First-principles data

Q: What does GGA-PBE give for hexagonal close-packed Re (+2.4% biaxial strain in (0001), no Poisson relaxation) (remark: without LO-TO splitting)?
A: The highest optical phonon frequency at Γ is 93 cm-1.

Task: estimate the GGA-PBEsol result for zinc blende BP (-1% axial strain in the [110] direction) (remark: without LO-TO splitting).
Answer: highest optical phonon frequency at Γ 821 cm-1
Measurements on unstrained BP (zinc blende, F-43m) find a highest zone-centre phonon of 794 cm⁻¹ (300 K, Raman scattering).

Q: What does GGA-PBEsol give for ordered Mg₀.₅Zn₀.₅Se [No. 156] (remark: without LO-TO splitting)?
A: The highest optical phonon frequency at Γ is 292 cm-1.

Q: What does rev-vdW-DF2 give for CSi [No. 187] (remark: without LO-TO splitting)?
A: The highest optical phonon frequency at Γ is 998 cm-1.
Experiment gives CSi (3-layer polytype, F-43m) a highest zone-centre phonon of 795 cm⁻¹ (Raman).

Task: estimate the PET-OMAD-S (machine-learned potential) result for TiMoN2 [P-6m2] (remark: without LO-TO splitting).
Answer: highest optical phonon frequency at Γ 605 cm-1

Q: What does PET-OMat-S (machine-learned potential) give for ordered Ga₀.₅Al₀.₅N [No. 123] (uniaxial [001] strain of -3%, laterally clamped) (remark: without LO-TO splitting)?
A: The highest optical phonon frequency at Γ is 705 cm-1.

Task: estimate the PET-OMat-S (machine-learned potential) result for BGaP₂ [No. 156] (remark: without LO-TO splitting).
Answer: highest optical phonon frequency at Γ 685 cm-1

Task: estimate the GGA-PBEsol result for ilmenite-type KO₃Sb (remark: without LO-TO splitting).
Answer: highest optical phonon frequency at Γ 635 cm-1